{"formula": "MgAlB₄ (magnesium aluminum boride)", "sg": "Immm", "case": "(100) slab, 9.1 Å thick film", "xc": "PBEsol", "D(E) averaged from about 0.2 eV below to about 0.2 eV above E_F [states/eV per atom]": 0.193}
{"formula": "MnP-type zirconium monotelluride(100) surface", "case": "7.4 Å thick film", "xc": "optB88-vdW", "D(E) averaged from about 0.2 eV below to about 0.2 eV above E_F [states/eV per atom]": 0.649}
{"formula": "HfSnSe₄ (hafnium tin selenide)", "sg": "P3̄m1", "case": "chlorine-for-selenium substitution (next to 3 Hf), 1 out of 16", "xc": "PBE+D3(BJ)", "theoretical largest energy gap near the Fermi level [eV]": 0.376, "theoretical HOMO-LUMO gap [eV]": 0.000}
{"formula": "CrB-type niobium monoboride(001) surface", "case": "7.9 Å thick film", "xc": "PBEsol", "remark": "doubtful", "D(E) averaged from about 0.2 eV below to about 0.2 eV above E_F [states/eV per atom]": 0.294}
{"formula": "Ge3C", "sg": "Cm", "case": "Al substituting for Ge (site 7 of 9), 11.1% Al", "xc": "GFN1-xTB (tight binding)", "theoretical HOMO-LUMO gap [eV]": 0.000}
{"formula": "Ni-Fe compound NiFe", "sg": "P4/nmm", "case": "(100) slab, 5.0 Å thick film", "xc": "PBE", "D(E) averaged from about 0.2 eV below to about 0.2 eV above E_F [states/eV per atom]": 1.391, "spin polarisation in the vicinity of the Fermi level [%]": -71.66, "highest spin magnetic moment among all atomic sites [μ_B]": 2.848}
{"formula": "Sc₂Al₃InN₆ (scandium aluminum indium nitride)", "sg": "Cm", "xc": "PBE", "average distance from Sc to its 6 nearest neighbors [Å]": 2.203, "average distance from Al to its 6 nearest neighbors [Å]": 2.149}
{"formula": "Sc₄SnO₈ (scandium tin oxide)", "sg": "C2/m", "xc": "HSE06", "theoretical largest energy gap near the Fermi level [eV]": 5.172, "theoretical HOMO-LUMO gap [eV]": 5.172}
{"formula": "NaLiAg₂Cl₄ (sodium lithium silver chloride)", "sg": "Pmm2", "case": "neutral interstitial silver, 32-site supercell, all Δμ = 0 relative to the elemental phases", "xc": "PBE+D3(BJ)", "remark": "doubtful: it includes the strain energy of another functional's geometry", "formation energy [eV]": 2.4}
{"formula": "GaVC₂ (gallium vanadium carbide)", "sg": "P6₃mc", "xc": "PET-MAD-S 1.6 (machine-learned potential)", "C44 [GPa]": 59.92, "Poisson's ratio (Voigt–Reuss–Hill average)": 0.320, "longitudinal wave speed c_L in a polycrystal [km/s]": 7.280, "polycrystalline shear wave velocity [km/s]": 3.744, "Debye temperature Θ_D from the average sound velocity [K]": 545.7}
{"formula": "Fe-Co compound Fe₅Co₃", "sg": "Im3̄m", "case": "neutral vacant cobalt site, cell size N_atoms = 32", "xc": "PBEsol", "remark": "doubtful", "D(E) averaged from about 0.4 eV below to about 0.4 eV above E_F [states/eV per atom]": 0.673}
{"formula": "Cd₂SSe(101̄0) surface", "sg": "P6₃mc", "case": "7.3 Å thick film", "xc": "r2SCAN", "theoretical minimum direct band gap [eV]": 1.473}
{"formula": "VNbO4", "sg": "I41md", "case": "(110) surface, 4.7 Å film", "xc": "PBEsol", "total magnetic moment per atom [Bohr magnetons per atom]": 0.3}
{"formula": "Hf3ZrNb4N8", "sg": "P-6m2", "case": "neutral N vacancy (next to 3 Hf and 3 Nb), 32-atom cell", "xc": "WC", "D(E) averaged from about 0.4 eV below to about 0.4 eV above E_F [states/eV per atom]": 0.381}
{"formula": "CuAgI2", "sg": "P-4m2", "xc": "GFN1-xTB (tight binding)", "remark": "doubtful: the cell and its end members may not have kept one structure", "energy of mixing ΔE_mix (reference states: CuI and AgI, both in space group F4̄3m) [meV atom⁻¹]": -8.274}
{"formula": "KNi2S2", "sg": "I4/mmm", "case": "(101) surface, 3.7 Å film", "xc": "PBE", "work function Φ [eV]": 4.4}
{"formula": "LaNi₂Si (lanthanum nickel silicide)", "sg": "R3̄m", "case": "(112̄0) slab, 6.0 Å thick film", "xc": "PBEsol", "work function Φ [eV]": 3.7}
{"formula": "monoclinic hafnium dioxide", "sg": "P2₁/c", "xc": "GLLB-SC", "theoretical band-gap energy [eV]": 7.0, "lab value": "band gap = 5.7 eV (monoclinic)"}
{"formula": "AlAs (aluminum arsenide)", "case": "(110) film, thickness ≈ 12 Å, Sb substituted for the outermost As", "xc": "r2SCAN", "mean nearest-neighbour distance [Å]": 2.463, "geometric thickness (center to center of the outermost atoms) [Å]": 11.07, "substituent–host nearest-neighbor distance in the film [Å]": 2.581}
{"formula": "Li-Cd-Pd compound Li₂CdPd", "sg": "Fm3̄m", "case": "indium-for-cadmium substitution, 12.5% In substitution", "xc": "PBEsol", "remark": "doubtful", "D(E) averaged from about 0.4 eV below to about 0.4 eV above E_F [states/eV per atom]": 0.321}
{"formula": "chalcopyrite zinc germanium arsenide", "sg": "I4̄2d", "xc": "LDA", "cell volume per atom [Å³/atom]": 22, "lab value": "volume = 22.40 Å³/atom (diffraction)"}
{"formula": "Ta₄Nb₂C₂N", "sg": "P1", "xc": "PBEsol", "cell volume per atom [Å³/atom]": 13}
{"formula": "Hf₄C₃N", "sg": "Cmmm", "case": "sulfur-for-nitrogen substitution, 1 out of 4", "xc": "rev-vdW-DF2", "D(E) averaged from about 0.4 eV below to about 0.4 eV above E_F [states/eV per atom]": 0.200}
{"formula": "Sc₂ZnS₄ thiospinel", "xc": "PET-OMAD-S (machine-learned potential)", "cell volume per atom [Å³/atom]": 20}